Calculated properties

crystal, space group, case, expt., method, remark, result
ordered Cs0.5Li0.5Cl, #129, -, -, PBEsol, -, formation energy -1.95 eV atom⁻¹
B8 magnesium telluride, -, "+1.5% biaxial strain parallel to (0001), zero out-of-plane strain", unstrained MgTe (phase not stated): band gap = 3.49 eV, PBEsol, -, calculated E_g 0.77 eV
Ga2AlN3, I-4m2, -0.8% uniaxial strain along [110], -, LAK, -, volume per atom 11.3 A^3/atom
BeHg2S3, Imm2, -, -, PBEsol, -, hole effective mass m_h* harmonically averaged over directions 0.218 mₑ; G_H 24.96 GPa; aggregate Young's modulus Y (VRH) 66.84 GPa; Hill-averaged Poisson ratio 0.339; polycrystalline longitudinal sound velocity 3.906 km s⁻¹
cubic perovskite CaNbO3, Pm-3m, -, -, HSE06, without LO-TO splitting, ω_max(Γ) 659 1/cm
L12 Au3Pt, -, -, -, HSE06, -, volume per atom 16.9 A^3/atom
Ga3AlPAs3, P3m1, -, -, SevenNet-l3i5 (machine-learned potential), -, frequency of the lowest Γ-point optical mode (negative values denote imaginary frequencies) 48.16 1/cm
Sr2Mg2SeS3, Pmm2, -, -, MS1, -, electron effective mass 0.48 mₑ
ordered Zn0.5Cd0.5O2, #14, -, -, PBEsol, -, formation energy -0.66 eV atom⁻¹
Lu3ScZn2In2, I4mm, -, -, HSE12s, -, volume per atom 22.8 A^3/atom
AlCaSr, #129, -, -, PBEsol, -, frequency of the lowest Γ-point optical mode (negative values denote imaginary frequencies) 75.33 1/cm
SiGe3, R3m, +3% biaxial strain in the (0001) plane, -, LDA, -, frequency of the lowest Γ-point optical mode (negative values denote imaginary frequencies) 53.19 1/cm
W2V2CN, #119, with the lattice vectors of Ti2W2CN, -, TPSS, -, mean density of states in a window of roughly ±0.2 eV centred on E_F 0.688 states/eV per atom
cubic strontium ferrate(IV), -, "+3% biaxial strain parallel to (110), zero out-of-plane strain", "SrFeO3 (Pm-3m): band gap = 0.0 eV (film, ellipsometry)", r2SCAN, -, calculated E_g 0.00 eV
Al3GaC2O2, Fmm2, -, -, AM05, -, volume per atom 11.4 A^3/atom
HfGaZn, Imma, -, -, PET-OMat-S (machine-learned potential), without LO-TO splitting, ω_max(Γ) 293 1/cm
MgSrBaB2O6, #8, -, -, PBEsol, -, formation energy -2.85 eV atom⁻¹
Ba2Y2O5, C2/m, -3% uniaxial strain along [100], -, r2SCAN, -, static relative permittivity 16.2
calcium magnesium nitride (CaMg2N2), #164, -0.75% strain applied along the [0001] axis, "unstrained CaMg2N2 (trigonal P-3m1): band gap = 3.2 eV (powder, 300 K, diffuse reflectance)", DD-RSH-CAM, -, calculated E_g 3.61 eV
PtZn3, P4/mmm, -, -, PBEsol, -, volume per atom 14.2 A^3/atom
TaLuN2O, #26, -, -, r²SCAN+rVV10, -, hole effective mass m_h* harmonically averaged over directions 0.662 mₑ
IrTaSr, #129, -, -, PBEsol, -, volume per atom 24.9 A^3/atom
Zr3WC4, #38, -, -, r2SCAN, -, volume per atom 15.4 A^3/atom
RuNdSi3, #107, -, -, PBEsol+SOC, -, mean density of states in a window of roughly ±0.2 eV centred on E_F 1.239 states/eV per atom; largest atomic spin magnetic moment 2.900 μB; maximum magnitude of the site-projected orbital moment 1.972 μB